DFT results

Sc3Hf4N8 [C2/m] / r2SCAN / density: 8.77 g/cm³ / energy above competing phases: 79 meV/atom / cohesive energy: 7.02 eV/atom / states at Fermi level: 0.11 per eV per atom
hexagonal YMg3AsP2 [No. 194] / r²SCAN+rVV10 / formation energy: -0.9 eV per atom
triclinic PbBi2MgO8 [No. 2] / HSE06 / computed least direct gap: 1.02 eV
hexagonal chromium arsenide (CrAs) [No. 194], (20-21) face / r2SCAN / work function: 4.8 eV
monoclinic Y2CdTi2S7 [No. 12] / PBEsol / shear modulus: 42 GPa / Young's modulus: 110 GPa
Sc2CrFeC4 [P-6m2] / r2SCAN / volume: 10 Å³ per atom
cubic CrAuAl2 [No. 225] / r2SCAN / volume: 16 Å³ per atom
tetragonal BeGaSiP3 [No. 122] / r²SCAN+rVV10 / volume: 18 Å³ per atom
SrO2 [P-6m2], (11-22) surface / r2SCAN / surface energy: 0.1 J/m²
zinc blende thallium antimonide / r²SCAN+rVV10 / volume: 37 Å³ per atom [experiment: TlSb (Pm-3m): volume = 28.76 Å³/atom (diffraction)]
monoclinic CaMn(PO4)2 [No. 12] / r²SCAN+U / gain of the lowest order found, collinear or not, over the try's own: 0.0 meV per magnetic atom / gain of a non-collinear order with the crystal held: 0.0 meV per magnetic atom / gain of a non-collinear order over the lowest collinear one: 0.0 meV per magnetic atom / gain of a non-coplanar order over the lowest flat or collinear one: 0.0 meV per magnetic atom / lead of the lowest order, collinear or not, over parallel spins: 5 meV per magnetic atom / magnetisation with spins free to turn: 0.00 T
RbBC8 [Pm] / HSE06 / computed band gap: 0.5 eV
TiMo3Sn2 [P3m1] / r2SCAN / volume: 21 Å³ per atom
WRuIr2Pt [C2/m] / r2SCAN / computed band gap: 0.0 eV
Cr3Rh5 [Amm2] / r2SCAN / largest atomic moment: 2.80 μB / magnetisation: 0.19 T / size of the spin polarisation at Fermi level: 10 % / lead of parallel spins over the best other order: -261 meV per magnetic atom
ScCr2Zn [P4mm] / r2SCAN / largest atomic moment: 2.98 μB / magnetisation: 0.00 T / size of the spin polarisation at Fermi level: 0.00 %
rhombohedral Fe3GaO6 [No. 146] / HSE06 / computed least direct gap: 3.54 eV / density: 5.55 g/cm³ / energy above competing phases: 27 meV/atom
rhombohedral Ti2Ru2Si [No. 160] / r2SCAN / net magnetic moment: 0.2 μB per atom
monoclinic Sr3LaWN5 [No. 14] / r2SCAN / volume: 18 Å³ per atom
orthorhombic In2B3 [No. 71] / r2SCAN / density: 5.69 g/cm³ / energy above competing phases: 321 meV/atom / cohesive energy: 4.35 eV/atom / states at Fermi level: 0.29 per eV per atom
hexagonal Mg3Sb2S [No. 187] / rev-vdW-DF2 / volume: 29 Å³ per atom
tetragonal Ag2HgGeTe4 [No. 82], (101) face / r²SCAN+rVV10 / surface energy: 0.3 J/m²
monoclinic MgV2Se4 [No. 15] / r²SCAN+rVV10 / computed band gap: 0.0 eV
monoclinic Sc4PtSi4 [No. 12], (10-1) face / r2SCAN / surface energy: 1.5 J/m²
monoclinic MgTiNb2 [No. 11] / r2SCAN (remark: the magnetic order is undecided) / net magnetic moment: 0.1 μB per atom
monoclinic Au2O3Se3S [No. 14] / r²SCAN+rVV10 / formation energy: -0.5 eV per atom
orthorhombic Mn3C2 [No. 63] / r2SCAN / formation energy: 0.0 eV per atom
tetragonal AgZn3O4 [No. 136] / r2SCAN / density: 6.11 g/cm³ / energy above competing phases: 96 meV/atom / cohesive energy: 3.48 eV/atom
hexagonal Ca5P3 [No. 193], (11-20) face / r²SCAN+rVV10 / work function: 3.0 eV
orthorhombic dinickel trioxide (Ni2O3) [No. 43] / r²SCAN+U / largest atomic moment: 1.11 μB / magnetisation: 0.52 T / size of the spin polarisation at Fermi level: 100 % / lead of parallel spins over the best other order: 8 meV per magnetic atom
B2 VTc / r2SCAN / volume: 14 Å³ per atom [experiment: volume = 13.77 Å³/atom (diffraction)]
monoclinic Fe9Ge [No. 5] / r2SCAN / largest atomic moment: 2.90 μB / magnetisation: 2.33 T / size of the spin polarisation at Fermi level: 35 % / lead of parallel spins over the best other order: 105 meV per magnetic atom